crystal; symmetry; method; result; experimental value
SnHf; P213; r²SCAN; volume 22.4 Å³/atom; volume = 21.88 Å³/atom (diffraction)
Ba3Hf2O7; I4/mmm; the Bethe-Salpeter equation (on r2SCAN's bands); "binding energy of the lowest singlet exciton by the Bethe-Salpeter equation 0.431 eV; height of the lowest singlet exciton above the lowest triplet 4.4 meV"; -
Ga2HfSe4; R3m; HSE; calculated least direct gap 1.89 eV; -
UO3H3Cl; C2; the learned potential PET-OMATPES, at its own relaxed structure and not DFT's; "volume in a learned potential, at its own relaxed structure 11.30 Å³ per atom; formation energy in a learned potential, at its own relaxed structures -1.887 eV per atom; energy above rivals in a learned potential, at its own relaxed structures 79 meV per atom"; -
CaLu3HfN5; Cm; r²SCAN; bulk modulus 179 GPa; -
KCl3; P2/m; r²SCAN; volume 32.6 Å³/atom; -
CuNi2H4P2O10; P21/c; HSE; calculated least direct gap 4.27 eV; -
SrI2; Pbca; HSE; calculated least direct gap 4.87 eV; -